crystal; space group; functional; volume [Å³ per atom]; experiment
BaCoO2; P3121; rigid-ion Morse (force field); 17.3; volume = 16.62 Å³/atom (diffraction)